First-principles data

Ni2GeSi in Pmn21, -2% biaxial strain in the (010) plane / GGA-PBE / cell volume per atom: 12.8 Å³ per atom
Nb1 Re1 S8 W2 in Pmm2, no. 25, biaxial ε_∥ = -2.4%, (010) plane / GFN1-xTB (tight binding) (remark: doubtful: it relaxed to a cell whose proportions differ from the given one's by over 8%) / cell volume per atom: 15.9 Å³ per atom
Ga1 In5 N6 in Cm, no. 8 / SevenNet-l3i5 (machine-learned potential) / cell volume per atom: 15.3 Å³ per atom
As1 Cd2 O6 Sc1 in P4/mmm, no. 123 / PET-OMat-S (machine-learned potential) / cell volume per atom: 12.1 Å³ per atom
Ge1 O8 Si3 in P312, no. 149, 38% unlike-species pairs, P312 ordering / MACE-MPA-0 (machine-learned potential) / cell volume per atom: 16.8 Å³ per atom
cubic Laves phase TiCo2 / r²SCAN / cell volume per atom: 11.9 Å³ per atom; vs measured: volume = 12.55 Å³/atom (diffraction)
alpha-quartz SiO2 in P3121, no. 152 / rev-vdW-DF2 / cell volume per atom: 12.4 Å³ per atom; vs measured: volume = 13.03 Å³/atom (diffraction)
Mo3ReS8 in P-6m2, -3.6% biaxial strain in the (0001) plane / r2SCAN+D3(BJ) / cell volume per atom: 16.9 Å³ per atom
Ag1 Br1 I1 Li1 in R3m, no. 160 / GGA-PBE / cell volume per atom: 26.3 Å³ per atom
Ge1 O2 Zn1 in Pmc21, no. 26 / SevenNet-l3i5 (machine-learned potential) (remark: doubtful: it relaxed to a cell whose proportions differ from the given one's by over 8%) / cell volume per atom: 17.6 Å³ per atom
Ge1 Ni8 Si3 in Imm2, no. 44 / r2SCAN+rVV10 / cell volume per atom: 10.8 Å³ per atom
Ga1 Sb1 Se2 Te1 in C2/m, no. 12 / PBE+D3(BJ) / cell volume per atom: 25.5 Å³ per atom